Yb2(C2O4)(HPO3)2·4H2O (P-1): calculated and measured properties

Volume: calculated: r2SCAN meta-GGA 10.09 Å³/atom | measured: 10.27 Å³/atom (293 K, diffraction)